Simulation summary

- La2Rh3Ge (P63/mmc): DFT-r2SCAN electronic density of states near the Fermi level (within about 0.4 eV) 0.640 states/eV per atom
- intermetallic MnAu$_{2}$Zn (Fm$\bar{3}$m): BEEF-vdW electronic density of states near the Fermi level (within about 0.4 eV) 0.442 states/eV per atom, electron spin polarization in an energy window around E$_{F}$ -34.91 %, maximum local spin moment 3.776 Bohr magnetons, magnetocrystalline anisotropy energy (positive for an easy axis) 0.000 meV per atom, magnetocrystalline anisotropy energy density (positive for an easy axis) 0.000 MJ/m³, orbital contribution to the magnetic moment of the most magnetic element -0.029 Bohr magnetons
- palmierite-type Sr$_{3}$V$_{2}$O$_{8}$, Al$_{\mathrm{V}}$ defect, x_Al = 12.5%: DFT-PBEsol total spin magnetic moment of the cell 2 Bohr magnetons
- intermetallic Ca$_{2}$Pd$_{9}$Bi (P4/mmm), Va$_{\mathrm{Pd}}^{×}$ defect (site 3 of 4), 24-site supercell, all Δμ = 0 relative to the elemental phases: PET-OMAD-S (machine-learned potential) formation enthalpy 1.28 eV
- intermetallic CaAg$_{2}$Zn$_{2}$ (I4/mmm): PET-MAD-S 1.6 (machine-learned potential) incompressibility 56 GPa
- LuVO$_{4}$ (lutetium vanadium oxide) (P2/c), (001) facet, film 7.6 angstroms in thickness: HISS computed bandgap energy 4.67 eV; vs expt.: bulk LuVO4 (I41/amd): band gap = 3.87 eV (luminescence excitation spectra)
- TiMo$_{3}$Te$_{8}$ (titanium molybdenum telluride) (P$\bar{6}$m2), Va$_{\mathrm{Mo}}^{×}$ defect (site 2 of 2), 36-site supercell, all Δμ = 0 relative to the elemental phases: rVV10 formation enthalpy 3.11 eV
- Ge1 Sc2 Se1 (R$\bar{3}$m): DFT-PBEsol lattice constant a 3.816 angstrom, lattice constant c 19.08 angstrom, crystallographic density D$_{x}$ 4.999 g/cm^3, average nearest-neighbor distance 2.700 angstrom, shortest interatomic distance 2.683 angstrom
- TaW$_{2}$MoAs$_{6}$ (tantalum tungsten molybdenum arsenide) (Cm), Ta$_{\mathrm{As}}^{×}$ defect (next to 1 As, 1 Mo, 2 Ta and 1 W), periodic cell with 30 atoms: DFT-HSE06 electronic density of states near the Fermi level (within about 0.4 eV) 0.288 states/eV per atom
- Pt1 Se3 Te1 Ti1 (P3m1), Sb$_{\mathrm{Pt}}$ defect, substitution level 1/4: DFT-r2SCAN electronic density of states near the Fermi level (within about 0.4 eV) 0.441 states/eV per atom
- intermetallic WPtNi (I4mm): vdW-DF-C09 electronic density of states near the Fermi level (within about 0.2 eV) 0.866 states/eV per atom, ⟨v$_{F}$⟩ 3.842 10⁵ m/s
- intermetallic YPdGa (001) (Pnma), film 15.0 angstroms in thickness: DFT-HSE06 work function Φ 3.11 eV
- Hg2 Si1 Te4 (I$\bar{4}$2m): HISS computed smallest direct gap 1.684 eV, orientationally averaged effective hole mass (harmonic average) 0.240 m_e
- CaCoNiGe$_{2}$ (calcium cobalt nickel germanide) (I$\bar{4}$m2): PBEsol+DMFT largest screened d-shell local moment in the paramagnetic phase 0.347 Bohr magnetons, largest unscreened (instantaneous) d-shell local moment 1.420 Bohr magnetons
- intermetallic HfTiTa$_{2}$Cr$_{2}$ (C2/m): DFT-r2SCAN electronic density of states near the Fermi level (within about 0.4 eV) 0.948 states/eV per atom, ΔH$_{mix}$ relative to TiTaCr (Imma) and HfTaCr (Imma) 13.84 meV per atom
- intermetallic BaHg$_{2}$ (Imma), Va$_{\mathrm{Ba}}^{×}$ defect, periodic cell with 24 atoms: BLYP electronic density of states near the Fermi level (within about 0.4 eV) 0.683 states/eV per atom
- S1 Se9 Sn3 Ti2 (P1), Bi$_{\mathrm{Se}}$ defect (site 6 of 9), substitution level 1/18: N12 electronic density of states near the Fermi level (within about 0.4 eV) 0.306 states/eV per atom
- Cr1 P1 Se4 (P$\bar{1}$), Va$_{\mathrm{Se}}^{×}$ defect (site 2 of 4), periodic cell with 36 atoms: PBEsol+DMFT largest screened d-shell local moment in the paramagnetic phase 3.314 Bohr magnetons, largest unscreened (instantaneous) d-shell local moment 3.516 Bohr magnetons
- intermetallic CaMgAuIn (Cmc2$_{1}$): PET-OMAD-S (machine-learned potential) incompressibility 54 GPa
- LaNi4Si2 (I4/mcm), (101) surface, 5.1 Å film: DFT-PBEsol electronic density of states near the Fermi level (within about 0.2 eV) 0.769 states/eV per atom
- KBr2 (C2/m), (010) surface, 4.9 Å film: TASK E$_{vac}$ − E$_{CBM}$ 3.65 eV
- As4 S1 Sc5 (I4/m), Sb$_{\mathrm{As}}$ defect, substitution level 1/16: HISS electronic density of states near the Fermi level (within about 0.4 eV) 0.186 states/eV per atom
- YWO$_{4}$ (yttrium tungsten oxide) (C2/c), H$_{\mathrm{i}}^{×}$ defect, 24-site supercell, all Δμ = 0 relative to the elemental phases: OFR2 (remark: doubtful: it includes the strain energy of another functional's geometry) formation enthalpy 0.24 eV
- As1 Ba1 Ge1 (P$\bar{6}$m2): DFT (LDA) (remark: without LO-TO splitting) highest phonon wavenumber at q = 0 (without LO–TO splitting) 179 cm⁻¹